Simulation summary

When InIrNbLi [F$\bar{4}$3m] is calculated with BLYP, the V/N is 16.8 Å3/atom.
We ran PBEsol on Sn$_2$CdPbSe$_4$ [P2/m] and found that its V/N is 25.9 Å3/atom.
When RhPt3Zn4 [P4/mmm] is calculated with LDA, the V/N is 13.4 Å3/atom.
When ordered CdS$_{0.5}$Se$_{0.25}$Te$_{0.25}$ [R3m] (uniaxial [1$\bar{1}$00] strain of +1.5%) is calculated with PET-OMAD-S (machine-learned potential), the V/N is 27.9 Å3/atom.
We ran PBEsol on ordered Mg$_{0.5}$Cd$_{0.5}$CN$_2$ [R$\bar{3}$m] (1/1 superlattice) and found that its V/N is 12.0 Å3/atom.
We ran r²SCAN on ordered AlAs$_{0.8}$Sb$_{0.2}$ [I$\bar{4}$m2] and found that its V/N is 24.1 Å3/atom.
We ran r²SCAN+rVV10+SOC on CsBr$_3$ [R$\bar{3}$m] and found that its V/N is 36.0 Å3/atom.
When Sn$_2$ZnBeP$_2$As$_2$ [P1] is calculated with r²SCAN, the V/N is 22.4 Å3/atom.
We ran PBEsol on ordered In$_{0.5}$Ga$_{0.5}$ [P2$_1$/m] and found that its V/N is 21.8 Å3/atom.
When Ca$_3$Sr$_3$GeO$_8$ [C2/m] (biaxial ε$_∥$ = -1.5%, (001) plane) is calculated with PET-OMat-S+D3(BJ) (machine-learned potential), the V/N is 15.1 Å3/atom.
When ZnS [P3m1] (biaxial ε$_∥$ = -2%, (11$\bar{2}$0) plane) is calculated with r²SCAN, the V/N is 19.1 Å3/atom. In experiments on unstrained ZnS (10-layer polytype, P63mc), the volume is 19.76 Å³/atom (diffraction).
We ran r²SCAN+SOC on Pb$_4$YSr [I$\bar{4}$m2] and found that its V/N is 33.2 Å3/atom.
We ran PBEsol on SnMgSr [Pnma] and found that its V/N is 28.7 Å3/atom. In the lab, it shows a volume of 29.35 Å³/atom (diffraction).
We ran PET-OMAD-S (machine-learned potential) on Pb$_2$K$_2$S$_3$ [C2/m] and found that its V/N is 32.1 Å3/atom.
When NaSbSe$_2$ [R3m] is calculated with PBEsol, the V/N is 25.6 Å3/atom.
We ran MS0 on TiSi$_2$C$_3$ [P3m1] (10 GPa) and found that its V/N is 10.8 Å3/atom.